| Formula | Symmetry | lab value | Functional | Volume [A^3/atom] |
|---|---|---|---|---|
| Cu2CdGeS4 | I-42m | Cu2CdGeS4 (Pmn21): volume 19.85 Å³/atom (diffraction) | r2SCAN | 19.8 |
| pyrochlore Eu₂Ru₂O₇ | - | - | r2SCAN | 12.4 |
| MgBeSe₂ | I4̄2d, no. 122 | - | HSE06 | 21.3 |
| NaYS4 | P4/nbm | - | r²SCAN+rVV10 | 20.3 |